Computed values

[PBE] Al3InSb4 [P-43m]: aggregate shear-wave velocity V_S = 2.422 km s⁻¹, Θ_D (elastic) = 253.7 K
[r2SCAN] wurtzite AlN [P63mc], (10-10) surface, 13.5 Å film: ionization potential = 5.81 eV; vs measured: AlN (P63mc): ionisation energy = 9.5 eV (air-exposed epitaxial film, unchanged after sputter and anneal, synchrotron ARUPS)
[PBEsol] Zn2CdSn3O6 [Cm, No. 8]: V/N = 16.8 Å³ per atom
[PBEsol] MgZn2Te3 [P3m1, No. 156], substitutional P on the Te site (next to 1 Mg and 3 Zn), 16.7% P doping: theoretical largest eigenvalue gap in the neighborhood of the Fermi level = 1.042 eV, theoretical HOMO-LUMO gap = 0.000 eV
[rSCAN] BaPt5 [P6/mmm]: V/N = 19.4 Å³ per atom
[rVV10] AlB2N3 [Amm2]: ρ_calc = 2.408 g cm⁻³, ⟨d_NN⟩ = 1.522 Å, a-axis length = 6.502 Å, lattice constant b = 8.166 Å, unit cell dimension c = 4.708 Å, mean separation ⟨d⟩ between boron and its 3 closest neighbors = 1.470 Å
[PBE] RuNi3 [Pmmn], (100) surface, 6.2 Å film: density of states within about 0.2 eV of the Fermi energy = 1.855 states/eV per atom
[r²SCAN+D3(BJ)] SbBr3 [R-3, No. 148], two-dimensional crystal, 2 layers thick: theoretical E_gap = 3.13 eV
[r2SCAN] SnGe3Si2N8 [Pm, No. 6], neutral Ge monovacancy (site 3 of 3), 28-atom host supercell: total spin magnetic moment of the cell = 4 μ_B
[PBEsol] α-cristobalite SiO2: theoretical minimum direct band gap = 5.586 eV; vs measured: SiO2 (P42/mnm): optical gap = 8.75 eV (single crystal, 290 K, optical absorption threshold)
[PBE] HfSn3Se3S5 [Cm, No. 8] (remark: doubtful: it includes the strain energy of another functional's geometry): excess enthalpy over a mechanical mixture of Cm Sn4Se3S5 and Cm Hf4Se3S5 = 32.24 meV atom⁻¹
[PBE] C40 NbSi2, (0001) surface plane, d_slab = 4.4 Å: density of states within about 0.2 eV of the Fermi energy = 0.551 states/eV per atom
[PBE] ordered Mg0.5Zn0.5O [P3m1, No. 156], (11-20) surface plane, d_slab = 6.6 Å: E_vac − E_CBM = 3.58 eV
[PBE] CdZn3O4 [P3m1], neutral Cd vacancy, 32-atom cell: mean radial displacement of the defect's first coordination shell (positive outward) = 0.074 Å, largest atomic shift in the host crystal = 0.221 Å
[revPBE+D3(BJ)] wurtzite InN [P63mc], (10-10) surface, 12.4 Å film: E_vac − E_CBM = 4.57 eV; vs measured: InN (P63mc): electron affinity = 5.7 eV
[PET-MAD-S 1.6+D3(BJ) (machine-learned potential)] ordered W0.25Mo0.75S2 [Pmm2, No. 25], substitutional Se on the S site (site 4 of 4), substitution level 1/16: substitutional energy = 0.50 eV
[RPBE] ordered Hf0.5Ti0.5O2 [P2_1/m, No. 11]: theoretical E_gap = 2.77 eV; vs measured: Hf0.5Ti0.5O2 (orthorhombic, Pbcn): optical gap = 3.42 eV (film, annealed, indirect allowed transition, XPS Hf:Ti 0.38:0.62, optical absorption)
[r2SCAN] Sn4Si4C5Ge3 [Pm, No. 6], neutral Sn monovacancy (site 1 of 4), 32-atom host supercell: density of states within about 0.4 eV of the Fermi energy = 0.173 states/eV per atom
[PBE] Y2ScGaN4 [R3m, No. 160] (remark: doubtful: it includes the strain energy of another functional's geometry): ΔH_f = -1.30 eV atom⁻¹
[r2SCAN] cubic Laves phase HfZn2, neutral O interstitial, 24-atom host supercell: density of states within about 0.4 eV of the Fermi energy = 0.662 states/eV per atom
[PBEsol] PdNiGeSi [Pmm2, No. 25]: V/N = 13.4 Å³ per atom
[PBE+D4] In2Te3 [R-3m, No. 166]: density of states within about 0.2 eV of the Fermi energy = 0.273 states/eV per atom
[PET-OMat-S (machine-learned potential)] MoRh [P-6m2], (11-20) surface, 6.9 Å film: surface energy σ = 2.54 J/m^2
[SevenNet-l3i5 (machine-learned potential)] rutile GeO2 [P42/mnm], (001) surface, 5.8 Å film: surface energy σ = 0.92 J/m^2
[PBE] alpha-Ga2O3, (0001) surface plane, d_slab = 11.2 Å: theoretical minimum direct band gap = 2.834 eV; vs measured: bulk Ga2O3 (corundum, R-3c): smallest direct gap = 5.32 eV
[PBEsol] Zr3Hf3N8 [Imm2], neutral Hf interstitial, 28-atom cell, from the pure elements (remark: doubtful: it includes the strain energy of another functional's geometry): defect formation energy = -0.10 eV
[LDA] ordered Ga2Te2.5S0.5 [P1, No. 1]: directional harmonic mean hole mass ⟨1/m_h*⟩⁻¹ = 0.624 mₑ
[PBEsol] TaSeTe [R3m, No. 160], two-dimensional crystal, 1 ML (remark: doubtful): workfunction = 5.30 eV
[LDA] Ge2SbAsTe5 [P3m1], neutral As-on-Ge antisite (site 2 of 2), 36-atom cell, from the pure elements: defect formation energy = 0.59 eV
[PET-OMAD-S+D3(BJ) (machine-learned potential)] δ-GaSe [P6_3mc, No. 186]: V/N = 22.9 Å³ per atom; vs measured: volume = 24.41 Å³/atom (diffraction)
[BLYP] TiVO4 [Cmmm, No. 65]: total magnetic moment per atom = 0.17 μB/atom
[HSE06@PBE] In6TeS2Se3, sheet (remark: doubtful): E_vac − E_CBM = 4.18 eV